DFT results

PBEsol gives CoRhPdSn (F-43m) (at 15 GPa) a N(E) within ~0.2 eV of E$_{F}$ of 1.280 states/eV per atom, an average v$_{F}$ of 2.057 10⁵ m/s, a DOS spin polarization near E$_{F}$ of -62.34 % and a maximum site-projected spin moment of 1.559 μ_B.

MACE-MPA-0 (machine-learned potential) predicts that BaIn$_{2}$SbP (P6$_{3}$mc, #186) has a volume of 33 Å3/atom.

PBE gives SrZn$_{3}$O$_{4}$ (R$\bar{3}$m, #166) a computed E$_{gap}$ of 1.5 eV.

PET-OMAD-S (machine-learned potential) predicts that AgCu2Sn (P-6m2) (-1.6% biaxial strain in the (0001) plane) has an E$_{strain}$ of 3.408 meV atom⁻¹ and an average in-plane normal stress (+ tensile, − compressive) of -1.969 GPa.

PBE0@PBE gives In$_{4}$Ga$_{4}$S$_{3}$Se$_{5}$ (P3m1, #156) a computed E$_{gap}$ of 1.9 eV.

MACE-MPA-0 (machine-learned potential) predicts that MnCo$_{2}$Pt$_{3}$Ni$_{2}$ (P4mm, #99) has an enthalpy of formation of -0.1 eV atom⁻¹.

PET-MAD-S 1.6 (machine-learned potential) gives ZnCdGa$_{4}$Se$_{8}$ (C2, #5) an enthalpy of formation of -0.7 eV atom⁻¹.

PET-OMat-S (machine-learned potential) gives Pb5SnS4Se2 (P1) (+0.5% biaxial strain in the (001) plane) a volume of 28 Å3/atom.

PET-MAD-S 1.6 (machine-learned potential) predicts that InAlPAs (P3m1) (+4.5% uniaxial strain along [11-20], other dimensions held) (remark: without LO-TO splitting) has a highest phonon wavenumber at q = 0 (without LO–TO splitting) of 361 cm-1.

r2SCAN gives KNaSe (F$\bar{4}$3m, #216) (in the RbNaSe lattice) (remark: without LO-TO splitting) a highest phonon wavenumber at q = 0 (without LO–TO splitting) of 141 cm-1.

PBE+D3(BJ)+SOC gives tetradymite-type Sb2SeTe2 (R-3m) a computed E$_{gap}$ of 0.2 eV. Measurements on it find a band gap of 0.34 eV (296 K, optical transmission).

PBEsol predicts that tetragonal WO3 (P4/ncc) (+1.5% uniaxial strain along [110]) has a volume of 14 Å3/atom. Experiment gives unstrained WO3 (P4/ncc) a volume of 13.74 Å³/atom (diffraction).

WC gives hcp Ir (at 15 GPa) (remark: doubtful) an average v$_{F}$ of 5.576 10⁵ m/s.

PBEsol predicts that Y3TiO6 (P-62m) has an enthalpy of formation of -3.3 eV atom⁻¹.

Stillinger-Weber (force field) gives Hg7S5Se2 (I-4m2) (remark: without LO-TO splitting) a highest phonon wavenumber at q = 0 (without LO–TO splitting) of 346 cm-1.

LDA gives InAl$_{2}$As$_{2}$Bi (P3m1, #156) a N(E) within ~0.2 eV of E$_{F}$ of 0.178 states/eV per atom, a shear modulus (VRH average) of 23.31 GPa, an isotropic Young's modulus in the Voigt–Reuss–Hill (VRH) scheme of 61.18 GPa, an elastic stiffness constant C$_{11}$ of 86.26 GPa, an elastic stiffness constant C$_{12}$ of 37.34 GPa and an elastic stiffness constant C$_{13}$ of 34.82 GPa.

rev-vdW-DF2 predicts that CuSn3O4 (P4mm) (+2% biaxial strain in the (001) plane) has a N(E) within ~0.2 eV of E$_{F}$ of 0.237 states/eV per atom, an E$_{strain}$ of 7.277 meV atom⁻¹ and an average in-plane normal stress (+ tensile, − compressive) of 3.520 GPa.

LDA gives YPtBi (F-43m) (-3% biaxial strain in the (111) plane) an E$_{strain}$ of 26.92 meV atom⁻¹ and an average in-plane normal stress (+ tensile, − compressive) of -6.203 GPa.

r2SCAN+rVV10 gives 2H-WTe2 (P63/mmc) an average electron effective mass of 0.43 m_0.

PBEsol gives Sr2TiMnTe6 (P-3m1) an enthalpy of formation of -0.8 eV atom⁻¹.

LDA predicts that GeBiSbS$_{4}$ (R3m, #160) has an enthalpy of formation of -0.3 eV atom⁻¹.

rev-vdW-DF2 predicts that PbSe (Cmcm, #63) (+1.2% [100] uniaxial strain) has a longest center-to-vertex distance in the Pb coordination polyhedron of 3.102 Å and a ⟨ε$_{⊥}$⟩ of -0.327 %.

LDA predicts that alpha-GaPO$_{4}$ ((0001) plane strained biaxially by +3.6%) has an average electron effective mass of 0.50 m_0.

PET-MAD-S 1.6 (machine-learned potential) predicts that ordered Si$_{0.5}$Ge$_{0.5}$ (Pmma, #51) (+3.6% [001] uniaxial strain) (remark: without LO-TO splitting) has a highest phonon wavenumber at q = 0 (without LO–TO splitting) of 470 cm-1. In the lab, Si0.5Ge0.5 (diamond-type random alloy, Fd-3m) shows a highest zone-centre phonon of 490 cm⁻¹ (film, 300 K, Raman scattering).

PBE gives Mg$_{4}$GeSiO$_{8}$ (C2/m, #12) (in the Mg$_{4}$SnSiO$_{8}$ lattice) a wavenumber of the lowest-lying optical phonon at the Brillouin zone centre (negative if imaginary) of 99.43 cm-1, an ε$_{∞}$ (isotropic average) of 3.327 and a directionally averaged long-wavelength refractive index of 1.824.

SevenNet-0 (machine-learned potential) gives MnFe$_{2}$Pt (P3m1, #156) an enthalpy of formation of 0.1 eV atom⁻¹.

MACE-MPA-0 (machine-learned potential) gives TiSi$_{3}$C$_{4}$ (P$\bar{4}$m2, #115) (under uniaxial strain of +2.4% in the [001] direction, other dimensions fixed) an E$_{strain}$ of 5.763 meV atom⁻¹ and a uniaxial stress (tension positive) of 6.714 GPa.

r2SCAN predicts that a two-dimensional structure of GeSe has an electron affinity of 3.4 eV.

PBEsol gives ordered Sn$_{0.5}$Si$_{0.5}$O$_{2}$ (P2$_{1}$, #4) a volume of 15 Å3/atom.

rev-vdW-DF2 predicts that PF5 (P63/mmc) (on the lattice of AsF5) has an average electron effective mass of 0.74 m_0.

TPSS gives TaWCSi (R3m, #160) (in the TaNbCSi lattice) a N(E) within ~0.2 eV of E$_{F}$ of 0.723 states/eV per atom and an average v$_{F}$ of 4.108 10⁵ m/s.

PBEsol predicts that Ba$_{3}$B$_{2}$As$_{4}$ (P2$_{1}$2$_{1}$2$_{1}$, #19) (at 8 GPa) has a volume of 24 Å3/atom.